Simulation summary

| compound | space group | case | method | result | lab value |
|---|---|---|---|---|---|
| LaSc3S4 | Pm-3m | +1.5% biaxial strain in the (001) plane, other dimensions held | HSE12 | calculated energy gap 0.00 eV | - |
| MgGaAsO | Pca21 | - | r²SCAN | volumetric mass density 4.558 g/cm3; average nearest-neighbor distance 2.103 Å; a-axis length 6.245 Å; b lattice parameter 7.185 Å; unit-cell edge length c 6.006 Å; As-site bond length averaged over the 4 nearest neighbours 2.459 Å | - |
| Na2Ba2BiSb | P-4m2 | - | PET-MAD-S 1.6 (machine-learned potential) | ΔE_f -0.96 eV atom⁻¹ | - |
| AgAlS2 | P-4m2 | - | SevenNet-l3i5 (machine-learned potential) | volume per atom 21.7 Å³/atom | AgAlS2 (P3m1): volume = 18.14 Å³/atom (diffraction) |
| InGa2Al2Sb5 | R3m | - | r²SCAN | softest optical mode frequency at q = 0 (negative if unstable) 31.03 cm-1; κ_l,avg (300 K) 17.05 W m⁻¹ K⁻¹; in-plane (⊥ c) lattice thermal conductivity at room temperature 19.96 W m⁻¹ K⁻¹; c-axis lattice thermal conductivity at room temperature 11.21 W m⁻¹ K⁻¹; isotopically pure lattice thermal conductivity κ_pure at room temperature, averaged over x, y and z 17.32 W m⁻¹ K⁻¹ | - |
| ruthenium tetraoxide (RuO₄) | I4̄2m, tetragonal | - | HSE06+D3 | calculated minimum vertical band gap 4.012 eV | - |
| ordered Cd₀.₄Hg₀.₂Zn₀.₄Te | R3m, rhombohedral | - | Stillinger-Weber (force field) | elastic stiffness coefficient c44 15.32 GPa; isotropic Poisson ratio (VRH) 0.324; isotropic aggregate V_P 3.394 km s⁻¹; transverse elastic wave velocity in the polycrystal 1.733 km s⁻¹; elastic Debye temperature θ_D 183.0 K | - |
| GaBP₂ | P4̄m2, tetragonal | uniaxial [100] strain of +0.8% | PBEsol on HSE06 bands + SOC | 300 K electron mobility averaged over x, y and z 1268 cm² V⁻¹ s⁻¹; average electron mobility perpendicular to the stress at room temperature 1434 cm² V⁻¹ s⁻¹ | - |